{"compound": "rock-salt SnS", "space_group": "Fm-3m", "method": "optB88-vdW", "average volume per atom [Å3/atom]": 26.0, "lab value": "volume = 24.39 Å³/atom (diffraction)"}
{"compound": "PtAgCu₂", "space_group": "P2/m, No. 10", "system": "+1% biaxial strain in the (001) plane", "method": "SevenNet-0 (machine-learned potential)", "average volume per atom [Å3/atom]": 14.7}
{"compound": "InGa3O6", "space_group": "Cm", "system": "at 12 GPa", "method": "PET-OMAD-S (machine-learned potential)", "average volume per atom [Å3/atom]": 10.2}
{"compound": "zinc-blende InAs", "space_group": "F-43m", "system": "+1% biaxial strain in the (001) plane", "method": "DFT-PBE", "average volume per atom [Å3/atom]": 29.7, "lab value": "unstrained InAs (F-43m): volume = 27.79 Å³/atom (diffraction)"}
{"compound": "Ba₃SrCo₄O₁₂", "space_group": "Pm, No. 6", "system": "spins ferromagnetic", "method": "DFT-PBEsol", "average volume per atom [Å3/atom]": 12.6}
{"compound": "Ba₂SbTaO₆", "space_group": "P4/mmm, No. 123", "system": "at 8 GPa", "method": "PET-OMAD-S (machine-learned potential)", "average volume per atom [Å3/atom]": 14.0}
{"compound": "IrCo₃", "space_group": "Cmc2₁, No. 36", "system": "+0.8% biaxial strain in the (001) plane", "method": "DFT-PBE", "average volume per atom [Å3/atom]": 12.1}
{"compound": "Ti₂TaCu₆Pt₃", "space_group": "Pmm2, No. 25", "method": "PET-OMat-S (machine-learned potential)", "average volume per atom [Å3/atom]": 14.1}
{"compound": "zinc-blende cadmium monosulfide", "space_group": "F-43m, No. 216", "system": "at 6 GPa", "method": "PET-MAD-S 1.6 (machine-learned potential)", "average volume per atom [Å3/atom]": 23.3, "lab value": "CdS (F-43m) at ambient pressure: volume = 24.81 Å³/atom (diffraction)"}
{"compound": "TaNbC", "space_group": "P3m1, No. 156", "method": "SCAN", "average volume per atom [Å3/atom]": 13.8}
{"compound": "Ir₁₁Ni", "space_group": "P-6m2, No. 187", "system": "at 2 GPa", "method": "DFT-PBE", "average volume per atom [Å3/atom]": 14.2}
{"compound": "CaF2-type nickel disilicide", "method": "GFN1-xTB (tight binding)", "average volume per atom [Å3/atom]": 15.0, "lab value": "volume = 13.17 Å³/atom (diffraction)"}
{"compound": "Mn2STe", "space_group": "Pm", "system": "-0.75% uniaxial strain along [100]", "method": "DFT-PBEsol", "average volume per atom [Å3/atom]": 21.7}
{"compound": "Au3In2Ag", "space_group": "C2/m", "system": "at 4 GPa", "method": "rev-vdW-DF2", "remark": "doubtful: it relaxed to a cell whose proportions differ from the given one's by over 8%", "average volume per atom [Å3/atom]": 19.0}
{"compound": "La2FeAlO6", "space_group": "P4/mmm", "system": "at 6 GPa", "method": "DFT-PBE", "average volume per atom [Å3/atom]": 10.9}
{"compound": "TiGeC₂", "space_group": "P6₃mc, No. 186", "method": "DFT (LDA)", "average volume per atom [Å3/atom]": 12.2}
{"compound": "NiAs-type CrTe", "space_group": "P63/mmc", "system": "-3% biaxial strain in the (0001) plane", "method": "SevenNet-0 (machine-learned potential)", "average volume per atom [Å3/atom]": 22.8, "lab value": "unstrained CrTe (P63/mmc): volume = 21.31 Å³/atom (diffraction)"}
{"compound": "HgBiO2", "space_group": "P63/mmc", "method": "DFT-PBE", "average volume per atom [Å3/atom]": 20.3}
{"compound": "NaLiY₂S₄", "space_group": "P-1, No. 2", "system": "C2/m order", "method": "DFT (r2SCAN)", "average volume per atom [Å3/atom]": 21.5}
{"compound": "tausonite (strontium titanium trioxide)", "system": "-1.2% uniaxial strain along [110]", "method": "DFT-PBEsol", "average volume per atom [Å3/atom]": 11.8, "lab value": "unstrained SrTiO3 (Pm-3m): volume = 11.85 Å³/atom (diffraction)"}
{"compound": "Sr2ZrPbO6", "space_group": "Amm2", "system": "at 2 GPa", "method": "RPBE", "average volume per atom [Å3/atom]": 15.4}
{"compound": "CaCo₂B₂O₆", "space_group": "I4cm, No. 108", "method": "PBE+U", "average volume per atom [Å3/atom]": 11.1}
{"compound": "Fe₃CoNi₈", "space_group": "Pmmm, No. 47", "method": "MEAM (force field)", "average volume per atom [Å3/atom]": 11.2}
{"compound": "zinc-blende indium mononitride", "method": "PET-MAD-S 1.6 (machine-learned potential)", "average volume per atom [Å3/atom]": 15.6, "lab value": "InN (P63mc): volume = 15.39 Å³/atom (diffraction)"}